Calculated properties

When LaAu2Ga2 (I4/mmm) is calculated with revTPSS, the density of states N(E) averaged over approximately EF ± 0.2 eV is 0.534 states/eV per atom.
When VSn (I4/mmm) is calculated with RPA@r²SCAN, the formation energy is -0.08 eV per atom.
We ran PBEsol+DMFT on Ni8Sn (I4/mmm) and found that its highest long-lived on-site d-electron moment in the paramagnetic (PM) phase is 0.242 Bohr magnetons, its largest instantaneous d-electron local moment is 1.024 Bohr magnetons and its quasi-particle mass in units of the bare band mass is 2.001.
We ran LDA on CaCdZnTe2Se (C2) and found that its formation energy is -0.75 eV per atom.
We ran LDA on RuPdAlGa (Pmmm) (remark: doubtful: it includes the strain energy of another functional's geometry) and found that its formation energy is -0.68 eV per atom.
When Ga3AlSbAs3 (Pm) is calculated with PET-OMat-S (machine-learned potential), the bulk modulus B0 is 54 GPa.
We ran SevenNet-0 (machine-learned potential) on HfTiN2 (P-3m1) and found that its Hill shear modulus is 118.5 GPa, its Hill Young's modulus EH is 311.3 GPa, its elastic stiffness c11 is 417.2 GPa, its elastic stiffness c12 is 205.0 GPa, its elastic stiffness c13 is 186.7 GPa and its elastic stiffness c33 is 532.7 GPa.
We ran AFQMC on ZnN2F2 (C2/m) and found that its cohesive energy per atom is 4.082 eV per atom.
When CuGaSSe (I2_12_12_1) is calculated with r²SCAN, the average volume per atom is 20.1 Å3/atom.
When Lu3S2 (R-3m) is calculated with rev-vdW-DF2, the density of states N(E) averaged over approximately EF ± 0.2 eV is 0.747 states/eV per atom.
We ran GGA-PBEsol on ordered Sn0.25Si0.75 (Pmma) and found that its calculated band gap is 0.00 eV.
We ran PET-OMAD-S (machine-learned potential) on CsH2N (P1) and found that its average volume per atom is 19.2 Å3/atom.
We ran PBEsol+DMFT on LuTi2Ga4 (I4/mmm) (under uniaxial strain of +1.2% in the [001] direction) and found that its highest long-lived on-site d-electron moment in the paramagnetic (PM) phase is 0.323 Bohr magnetons, its largest instantaneous d-electron local moment is 1.665 Bohr magnetons and its quasi-particle mass in units of the bare band mass is 1.236.
We ran r²SCAN+SOC on Zr4Cu (I4/mmm) and found that its calculated band gap is 0.00 eV.
When Ge2SiC (Pmm2) (+3% biaxial strain in the (001) plane, other dimensions held) is calculated with WC, the density of states N(E) averaged over approximately EF ± 0.2 eV is 0.224 states/eV per atom and the mean Fermi speed is 8.679 10⁵ m/s.
When MoPt4 (I4/m) (+1% equibiaxial strain in (001), other strain components zero) is calculated with GGA-PBEsol, the density of states N(E) averaged over approximately EF ± 0.2 eV is 0.930 states/eV per atom, the energy relative to the unstrained structure is 5.955 meV atom⁻¹ and the average in-plane stress (σxx + σyy)/2 (tensile > 0) is 6.162 GPa.
When YAgTe2 (P-3m1) is calculated with PET-OMAD-S+D3(BJ) (machine-learned potential) (remark: without LO-TO splitting), the maximum zone-center phonon frequency (no LO-TO splitting) is 192 cm^-1.
We ran GGA-PBEsol on Li2CdBr4 (P-42m) and found that its elastic stiffness c13 is 12.60 GPa, its elastic stiffness c33 is 18.48 GPa, its elastic stiffness c44 is 9.58 GPa, its ν_VRH is 0.322, its polycrystalline P-wave velocity is 2.354 km s⁻¹ and its vt (polycrystal) is 1.206 km s⁻¹.
When Ni2CuAl (I4/mmm) (ε_biax = +1% in the (001) plane) is calculated with HSE, the average volume per atom is 11.4 Å3/atom.
We ran SevenNet-0+D3(BJ) (machine-learned potential) on Cs3F2Cl (P-3m1) and found that its average volume per atom is 31.7 Å3/atom.
When La2NiZnC (P4/mmm) is calculated with optB86b-vdW, the density of states N(E) averaged over approximately EF ± 0.4 eV is 0.830 states/eV per atom.
When Z-phase TaCrN (P4/nmm) (-0.5% biaxial strain in the (100) plane) is calculated with HISS, the calculated band gap is 0.00 eV.
When B5N3P2 (Imm2) is calculated with PET-MAD-S 1.6 (machine-learned potential), the average volume per atom is 8.0 Å3/atom.
When 1T-PdSe2 (P-3m1) is calculated with HSE (remark: doubtful), the mean Fermi speed is 5.027 10⁵ m/s.
We ran rev-vdW-DF2 on BiAlO3 (Cm) (cell parameters taken from BiGaO3) and found that its calculated minimum direct energy gap is 2.742 eV.
When LiAgTa2S6 (R3) is calculated with HSE, the calculated minimum direct energy gap is 1.710 eV.
When NiBi2 (C2/m) (under uniaxial strain of +2.4% in the [001] direction) is calculated with HSE (remark: without LO-TO splitting), the maximum zone-center phonon frequency (no LO-TO splitting) is 210 cm^-1.
When Y3PtNi2 (P4/mmm) is calculated with MACE-MPA-0 (machine-learned potential), the formation energy is -0.64 eV per atom.
When TiW3CN3 (Pmm2) is calculated with HSE, the calculated band gap is 0.00 eV.
We ran PET-MAD-S 1.6 (machine-learned potential) on WNbC (P-3m1) and found that its elastic stiffness c44 is 73.41 GPa, its ν_VRH is 0.337, its polycrystalline P-wave velocity is 5.703 km s⁻¹, its vt (polycrystal) is 2.829 km s⁻¹ and its Debye characteristic temperature from elastic data is 399.6 K.
We ran LDA on Cs2Rb2HFBr2 (P2/m) and found that its average volume per atom is 32.0 Å3/atom.
We ran rVV10 on manganese ditelluride (P-3m1) and found that its average volume per atom is 26.8 Å3/atom. When MnTe2 (Pa-3) is measured, the volume is 27.89 Å³/atom (diffraction).